First-principles data

When YAl2ScO6 [P1] is calculated with PBEsol, the density is 4.252 g/cm³, the mean distance to the nearest neighbour is 1.917 Å, the lattice constant a is 5.877 Å, the lattice constant b is 6.022 Å, the lattice constant c is 6.280 Å and the mean distance from the Al site to its 6 nearest neighbours is 2.033 Å. We ran r2SCAN on SnSi11 [P3m1] and found that its density is 2.790 g/cm³, its mean distance to the nearest neighbour is 2.380 Å, its lattice constant a is 3.893 Å, its lattice constant c is 19.39 Å and its mean distance from the Sn site to its 4 nearest neighbours is 2.518 Å. We ran PBEsol on Er2SbO2 [I4/mmm] and found that its density is 8.520 g/cm³, its mean distance to the nearest neighbour is 2.446 Å, its lattice constant a is 3.753 Å, its lattice constant c is 13.52 Å and its mean distance from the Er site to its 4 nearest neighbours is 2.187 Å. In experiments on it, a = 3.815 Å (single crystal, 293 K, single-crystal X-ray diffraction). When PdPtSn2 [Pmn21] is calculated with r2SCAN, the density is 11.45 g/cm³, the mean distance to the nearest neighbour is 2.663 Å, the lattice constant a is 3.962 Å, the lattice constant b is 6.107 Å, the lattice constant c is 6.462 Å and the mean distance from Pd to its 10 nearest neighbours is 2.912 Å. We ran r2SCAN on YGaAs2 [P-4m2] and found that its density is 4.539 g/cm³, its mean distance to the nearest neighbour is 2.580 Å, its lattice constant a is 4.216 Å, its lattice constant c is 6.349 Å and its mean distance from the As site to its 4 nearest neighbours is 2.644 Å. When Li2AgCu2 [I4/mmm] is calculated with r2SCAN, the density is 6.169 g/cm³, the mean distance to the nearest neighbour is 2.548 Å, the mean distance from Ag to its 12 nearest neighbours is 2.802 Å and the mean distance from Li to its 12 nearest neighbours is 2.730 Å. When Rb2InBiI6 [R-3] is calculated with r2SCAN, the density is 4.288 g/cm³, the mean distance to the nearest neighbour is 3.249 Å, the lattice constant a is 8.931 Å, the lattice constant c is 21.12 Å and the mean distance from the Rb site to its 9 nearest neighbours is 4.183 Å. We ran r2SCAN on ordered Hf0.5Zr0.5Ni [Amm2] and found that its density is 9.885 g/cm³, its mean distance to the nearest neighbour is 2.631 Å, its lattice constant a is 4.040 Å, its lattice constant b is 3.243 Å, its lattice constant c is 9.926 Å and its mean distance from the Hf site to its 7 nearest neighbours is 2.687 Å. When B2 FeSi (under biaxial strain of +1% in the (110) plane) is calculated with r2SCAN, the density is 6.797 g/cm³, the mean distance to the nearest neighbour is 2.356 Å, the shortest distance from Fe to its first shell of neighbours is 2.356 Å, the longest distance from Fe to its first shell of neighbours is 2.385 Å and the strain normal to the (110) plane is -0.821 %. As measured, unstrained FeSi (P213) has a density of 6.1 g/cm³. When SmCu2Ge2 [I4/mmm] is calculated with PBEsol (remark: not the ground state), the density is 8.252 g/cm³, the mean distance to the nearest neighbour is 2.568 Å, the lattice constant a is 4.105 Å, the lattice constant c is 10.10 Å and the mean distance from the Sm site to its 16 nearest neighbours is 3.205 Å. Measurements on it find a = 4.088, c = 10.223 Å (CeAl2Ga2 type). When Nb3Mo3AlSn [R3] is calculated with r2SCAN, the density is 8.757 g/cm³, the mean distance to the nearest neighbour is 2.591 Å, the lattice constant a is 7.260 Å, the lattice constant c is 8.877 Å and the mean distance from the Mo site to its first shell of neighbours is 2.503 Å. We ran r2SCAN+D3(BJ) on AlIn2GaTe2SeS [Cm] and found that its density is 4.730 g/cm³, its mean distance to the nearest neighbour is 2.542 Å, its lattice constant a is 18.00 Å, its lattice constant b is 3.974 Å, its lattice constant c is 6.929 Å and its β of the conventional cell is 101.2 °. When Ca2O2Br2Cl [Cm] is calculated with r2SCAN, the density is 3.186 g/cm³, the mean distance to the nearest neighbour is 2.292 Å, the lattice constant a is 12.96 Å, the lattice constant b is 4.310 Å, the lattice constant c is 5.758 Å and the β of the conventional cell is 94.61 °. We ran r2SCAN on KIn4I5 [I4/m] and found that its density is 4.376 g/cm³, its mean distance to the nearest neighbour is 3.484 Å, its lattice constant a is 11.08 Å, its lattice constant c is 7.005 Å and its mean distance from the K site to its 6 nearest neighbours is 3.511 Å. When Al5N3P2 [R3m] is calculated with r2SCAN, the density is 2.840 g/cm³, the mean distance to the nearest neighbour is 2.005 Å, the lattice constant a is 3.375 Å, the lattice constant c is 42.48 Å and the mean distance from the Al site to its first shell of neighbours is 2.057 Å. When W2Mo2Si5Ge3 [I4mm] is calculated with r2SCAN, the density is 9.071 g/cm³, the mean distance to the nearest neighbour is 2.606 Å, the lattice constant a is 4.597 Å, the lattice constant c is 15.90 Å, the mean distance from Ge to its 10 nearest neighbours is 2.663 Å and the mean distance from Si to its 10 nearest neighbours is 2.651 Å. We ran r2SCAN on LaHfTaO6 [P42nm] and found that its density is 7.938 g/cm³, its mean distance to the nearest neighbour is 2.047 Å, its lattice constant a is 4.982 Å, its lattice constant c is 10.02 Å and its mean distance from the La site to its 6 nearest neighbours is 2.399 Å. We ran r2SCAN on K3Li2I5 [Imm2] and found that its density is 3.183 g/cm³, its mean distance to the nearest neighbour is 3.052 Å, its lattice constant a is 4.506 Å, its lattice constant b is 23.05 Å, its lattice constant c is 7.692 Å and its mean distance from the K site to its 8 nearest neighbours is 3.756 Å. When CaLuGaSi [Amm2] is calculated with r2SCAN, the density is 5.729 g/cm³, the mean distance to the nearest neighbour is 2.760 Å, the lattice constant a is 3.946 Å, the lattice constant b is 4.303 Å, the lattice constant c is 10.68 Å and the mean distance from the Lu site to its 7 nearest neighbours is 3.035 Å. We ran r2SCAN on Ta2VMo3 [P4/mmm] and found that its density is 12.21 g/cm³, its mean distance to the nearest neighbour is 2.728 Å, its lattice constant a is 3.169 Å, its lattice constant c is 9.487 Å and its mean distance from the V site to its 8 nearest neighbours is 2.694 Å. We ran r2SCAN on AgRhPdZn [F-43m] and found that its density is 10.73 g/cm³, its mean distance to the nearest neighbour is 2.679 Å, its lattice constant a is 6.187 Å and its mean distance from the Ag site to its 8 nearest neighbours is 2.679 Å. When FrNa2AsTe4 [I-42m] is calculated with r2SCAN, the density is 4.353 g/cm³, the mean distance to the nearest neighbour is 2.887 Å, the lattice constant a is 8.200 Å, the lattice constant c is 9.693 Å and the mean distance from the Te site to its first shell of neighbours is 2.568 Å. We ran r2SCAN on LaPdGeC [P4/nmm] and found that its density is 7.432 g/cm³, its mean distance to the nearest neighbour is 2.190 Å, its lattice constant a is 4.030 Å, its lattice constant c is 9.080 Å and its mean distance from the C site to its first shell of neighbours is 1.877 Å. We ran PBEsol on Y2Co2RhSi [C2/m] and found that its density is 7.641 g/cm³, its mean distance to the nearest neighbour is 2.564 Å, its lattice constant a is 8.158 Å, its lattice constant b is 5.215 Å, its lattice constant c is 5.013 Å and its β of the conventional cell is 119.6 °.